First-principles data

CuCNS (space group P63mc), O substituting for N, 1 in 8 | HSE06+D3(BJ) | calculated widest gap near the Fermi level 1.934 eV | calculated gap between filled and empty levels 0.493 eV | net spin moment of the cell 1 μB | largest spin moment on one atom 0.327 μB [expt.: undoped CuCNS (P63mc): band gap = 3.6 eV]
Sc5Ir4In (space group P4/mmm) | r2SCAN | calculated band gap 0.00 eV
HfTiCoIn (110) (space group P4mm, No. 99), 8.4 Å film | PBEsol | density of states within about 0.2 eV of the Fermi level 0.952 states/eV per atom | largest spin moment on one atom 0.000 μB
LaPd5Ge2 (space group C2/m) | r2SCAN+rVV10 | calculated band gap 0.00 eV
IrInO4 (001) (space group P21/c, No. 14), 10.5 Å film | CHGNet 0.3.0 (machine-learned potential) | surface energy 0.83 J/m²
Hf2In4Ga (100) (space group P4/mbm, No. 127), 15.0 Å film | r2SCAN | surface energy 1.37 J/m²
Ti2NbRu6Al3 (space group P-3m1, No. 164), neutral niobium on the ruthenium site (next to 4 Al, 3 Nb and 1 Ti), 36-atom cell, from the pure elements | r2SCAN+SOC (remark: doubtful: it includes the strain energy of another functional's geometry) | defect formation energy 1.76 eV
Fe3SnGe (space group R-3m, No. 166) | PBEsol | lowest optical phonon at the zone centre (negative if imaginary) 101.9 cm⁻¹
Zr5C4N (space group Immm, No. 71) | optB86b-vdW | density of states within about 0.4 eV of the Fermi level 0.179 states/eV per atom
GaAl2N3 (space group C2/m), P substituting for N (site 1 of 4), 1 in 18 | PBEsol | substitution energy 4.96 eV
HfNiGe2 (space group P4/nmm), (100) surface, 9.5 Å film | SOGGA (remark: doubtful: it includes the strain energy of another functional's geometry) | surface energy 1.98 J/m²
RbKTlFeO4 (space group I-4) | N12 (remark: not the ground state) | net moment 0.62 μB per atom
YScAl2N4 (space group P2/m), neutral Al-on-Y antisite, 32-atom cell, from the pure elements | PBEsol | defect formation energy 0.75 eV
Nb2CN (space group Cmc21, No. 36), neutral carbon on the nitrogen site, 32-atom cell, from the pure elements | LDA (remark: doubtful: it includes the strain energy of another functional's geometry) | defect formation energy 3.23 eV
Zr3Pd5 (space group P4/mmm, No. 123) | r2SCAN | lattice constant a 3.462 Å | lattice constant c 11.72 Å | density 9.525 g/cm³ | mean distance to the nearest neighbour 2.796 Å | shortest distance between two atoms 2.758 Å
ordered LaCuAl2.5Ga0.5 (space group Amm2, No. 38) | r2SCAN | mean distance from Al to its 4 nearest neighbours 2.599 Å